First-principles data

[r²SCAN with HSE06 band edges] AgBSe₂ in I4̄2d, V_{B}, in the growth limit that most favours this defect: formation energy (charge +2, Fermi level at VBM) = 0.86 eV, formation energy (charge +1, Fermi level at VBM) = 0.55 eV, formation energy (charge 0, Fermi level at VBM) = 1.24 eV, formation energy (charge -1, Fermi level at VBM) = 1.68 eV, formation energy (charge -2, Fermi level at VBM) = 2.52 eV, formation energy (charge -3, Fermi level at VBM) = 3.42 eV
[r²SCAN] (110) Co₈RhS₈ surface in Fm3̄m, outermost layer a half-occupied layer of Co₄S₄, subsurface Co₄RhS₄: directionally averaged tensile surface stress = -0.6 N/m
[r²SCAN] (100) Nb₂NiP surface in P2₁/m, outermost layer NiP, subsurface 2 Nb: directionally averaged tensile surface stress = 2.2 N/m
[HSE06] aluminum thiophosphate in P4̄2c, Si_{Al}: transition level ε(0/+) measured from the VBM = 2.40 eV, transition level ε(0/+) measured down from the CBM = 1.32 eV, transition level ε(-/0) measured from the VBM = 3.19 eV, transition level ε(-/0) measured down from the CBM = 0.54 eV
[r²SCAN with HSE06 band edges] Cu2HfTe3 in C2/m, Hf on Cu's site, site 4i at 0.05 0 0.15 (remark: further charges may be stable): transition level ε(+/2+) measured from the VBM = 0.02 eV, transition level ε(+/2+) measured down from the CBM = 0.53 eV
[HSE06] Cu₂ZnSn₀.₅Ge₀.₅S₄ in Pmn2₁, random solid solution: calculated energy gap including spin-orbit interaction = 1.47 eV, calculated band-gap bowing = 0.10 eV [lab value: undoped Cu2ZnSn0.5Ge0.5S4 (alloy, I-4): band gap = 1.9 eV (spectroscopic ellipsometry at room temperature)]
[r²SCAN] TiRuP in P6̄2m, neutral V_{P}, Wyckoff position 1a at (0, 0, 0), P-rich limit: formation energy before relaxation = 3.25 eV, change in total magnetization = 0.0 Bohr magnetons
[DD-RSH-CAM] CsKZrS₃ in C2/c, N_{S}, Wyckoff position 8f (0.22, 0.04, 0.5) (remark: further charges may be stable): transition level ε(+/3+) measured from the VBM = 0.95 eV, transition level ε(+/3+) measured down from the CBM = 3.07 eV, transition level ε(-/+) measured from the VBM = 1.72 eV, transition level ε(-/+) measured down from the CBM = 2.30 eV
[r²SCAN+rVV10] (130) Ba₂InAlSe₅ surface in Cmc2₁, outermost layer 2 Se, subsurface 2 Se, from the bulk band edges: E_vac − E_CBM = 4.01 eV
[r²SCAN+rVV10] Pr2USe5 in Pnma, (110) surface, ending in Se over Se, Se, Se and 2 Pr: change in distance of the outermost Se atoms from the slab midplane on relaxation = -0.11 Å
[HSE06] (110) Ag₂CdSiSe₂S₂ surface in C2, outermost layer a half-occupied layer of Cd, subsurface Se, from the bulk band edges: IP = 5.92 eV
[r²SCAN+rVV10] chromium disulfide in R3̄m: exfoliation energy = 19.9 meV/Å^2, E_exfol/atom = 71 meV per atom, interlayer binding energy without relaxation of the isolated layer = 39.0 meV/Å^2, N(E_F) of the monolayer = 0.71 per eV per atom, monolayer WF = 6.45 eV
[r²SCAN] NaLuPd₆O₈ in Pm3̄, dilute Ir impurity (remark: it replaces Pd): solution energy at the solubility limit = 1.03 eV, volume change of the host lattice = 0.0 Å³ per solute atom, impurity magnetic moment = 0.2 Bohr magnetons
[r²SCAN] (100) dizirconium silicide surface in I4/mcm, outermost layer Zr, subsurface Si: directionally averaged tensile surface stress = 0.7 N/m
[r²SCAN with HSE06 band edges] corundum-type In2O3 in R-3c, Al on In's site: spectral width of the emission at T = 300 K (e⁻ capture, initial q = +1) = 0.65 eV
[HSE06] Ba2Ge in Pnma, (010) surface, ending in Ba2Ge over Ba2Ge, from the bulk band edges: E_vac − E_CBM = 2.00 eV
[r²SCAN] NbSiAs in P4/nmm, dilute Se impurity (remark: it replaces As; with a chemical potential of -0.63 eV for the replaced atom): solution enthalpy referenced to the pure solute element = -0.68 eV
[HSE06] Ba₂Sn₀.₂₂₂Zr₀.₇₇₈O₄ in I4/mmm, random solid solution: calculated energy gap including spin-orbit interaction = 4.95 eV, calculated direct gap E_g^dir = 5.18 eV, calculated band-gap bowing = -1.39 eV
[r²SCAN+rVV10 with HSE06 band edges] KCuS in Pnma, V_{Cu}, in the growth limit that most favours this defect: formation energy (charge +1, Fermi level at VBM) = 0.84 eV, formation energy (charge 0, Fermi level at VBM) = 1.42 eV, formation energy (charge -1, Fermi level at VBM) = 2.41 eV
[r²SCAN with HSE06 band edges] barium zinc fluoride in Cmc2₁, O_{F}, crystallographic site 4a located at 0, 0.47, 0.36: unpaired electron number in the q = +1 state = 2, unpaired electron number in the q = 0 state = 1, unpaired electron number in the q = -1 state = 0.00
[r²SCAN] (100) tetragonal silver tantalate surface, outermost layer O, subsurface AgTaO, from the bulk band edges: E_vac − E_CBM = 4.29 eV
[r²SCAN] HfAl₄C₄ in P3̄m1, dilute Cu impurity (remark: it replaces C; with a chemical potential of 0.0 eV for the replaced atom): solution enthalpy referenced to the pure solute element = 2.06 eV
[HSE06] InSb₀.₆₂₂As₀.₃₇₈ in F4̄3m, random solid solution: calculated bandgap energy = 0.24 eV
[r²SCAN+rVV10 with HSE06 band edges] chalcopyrite CdGeAs2 in I-42d, Cd on Ge's site, in the growth that favours it most (remark: further charges may be stable): defect formation energy E^f for a mid-gap Fermi level = 1.31 eV